Nb₅CrCN₅ in Pm, #6, antimony substitutional on niobium (SbNb) (site 5 of 5), 1 in 10 | PBEsol (remark: not the ground state) | substitution energy E_sub: 5.7 eV
Cs₅CuSb₂ in R3̄m, #166, (101̄0) face, 9.2 Å film | HSE06 | ionization energy: 1.5 eV
RhIn₄ in P2/m, #10 | HSE06 | N(E) within ~0.4 eV of E_F: 0.412 states/eV per atom
FeCo₄ in R3̄m, #166, (0001) face, 8.0 Å film | BEEF-vdW | WF: 4.5 eV
Mg₄Ga₂N in I4₁/amd, #141, (110) face, 4.5 Å film | r2SCAN | surface energy γ: 1.2 J m-2
Hf4ZrSSe9 in P3m1, neutral Hf vacancy (site 1 of 4), 45-atom cell, from the pure elements | rVV10 | E_form: 6.7 eV
Ba₂TaRuO₆ in Cmmm, #65, chlorine substitutional on oxygen (ClO) (next to 2 Ru), 1 in 18 | HSE06 | N(E) within ~0.4 eV of E_F: 0.003 states/eV per atom | total spin moment m_s of the cell: 2 Bohr magnetons | largest atomic spin magnetic moment: 0.970 Bohr magnetons
NbRh in P21/m | LDA | N(E) within ~0.2 eV of E_F: 0.757 states/eV per atom | mean carrier speed at the Fermi energy: 4.508 10⁵ m/s
Pd₂AuBi₄ in R3̄m, #166 | PBEsol | N(E) within ~0.2 eV of E_F: 0.417 states/eV per atom
V3C2 in P4/mbm | PBEsol | bulk modulus B_0: 309 GPa
Al2SSe2 in I41md, Cl substituting for S, 1 in 6 | DD-PBE0 (remark: doubtful: a missing or small moment may come from starting with too little spin, or none) | calculated largest gap near E_F: 2.773 eV | total spin moment m_s of the cell: 0.000 Bohr magnetons | largest atomic spin magnetic moment: 0.000 Bohr magnetons
A15 Mo₃Sn in Pm3̄n, #223 | r2SCAN | a-axis length: 5.098 angstrom | calculated density: 10.19 g/cm^3 | ⟨d_NN⟩: 2.624 angstrom | mean separation ⟨d⟩ between tin and its 12 closest neighbors: 2.850 angstrom [experiment: a = 5.094 Å]
LaYOs₄ in F4̄3m, #216, neutral yttrium vacancy (VY), 48-atom cell, from the pure elements | HSE06 (remark: doubtful: it includes the strain energy of another functional's geometry) | E_form: 4.6 eV
Ca₂SeTe in P4/mmm, #123, neutral antisite selenium on the tellurium sublattice (SeTe), 32-atom cell | HSE06 | calculated largest gap near E_F: 2.669 eV | calculated HOMO-LUMO energy gap ΔE_HL: 2.669 eV
TiTaO₄ in P2₁/c, #14 | mTASK | largest atomic spin magnetic moment: 0.955 Bohr magnetons
Ca₂LaRh in Cmcm, #63, (110) face, 11.2 Å film | vdW-DF3-opt1 (remark: doubtful: it includes the strain energy of another functional's geometry) | surface energy γ: 0.9 J m-2
SrNiGa₃ in I4mm, #107, (100) face, 6.4 Å film | HSE12s | N(E) within ~0.2 eV of E_F: 0.487 states/eV per atom
V₉Ir in C2/m, #12, (010) face, 4.2 Å film | PBEsol | WF: 4.7 eV
Pb₃Sn₃Te₂Se₄ in Cm, #8 | MACE-MPA-0 (machine-learned potential) | bulk modulus B_0: 31 GPa
Mg2Y3Ag in P4/mmm | PBEsol | N(E) within ~0.4 eV of E_F: 1.002 states/eV per atom
VWAsP in Pmn2₁, #31, (100) face, 9.8 Å film | HSE06 | N(E) within ~0.2 eV of E_F: 0.394 states/eV per atom
MoCo3Si4 in R3, Al substituting for Si (next to 6 Co, 1 Mo and 6 Si), 1 in 16 | PBEsol | N(E) within ~0.4 eV of E_F: 0.760 states/eV per atom
NaScS2 in R-3m, Se substituting for S, 1 in 14 | TASK | calculated largest gap near E_F: 2.649 eV | calculated HOMO-LUMO energy gap ΔE_HL: 2.649 eV
Ti₃Ge in Pm3̄n, #223, gallium substitutional on germanium (GaGe), 1 in 8 | HSEsol | N(E) within ~0.4 eV of E_F: 0.994 states/eV per atom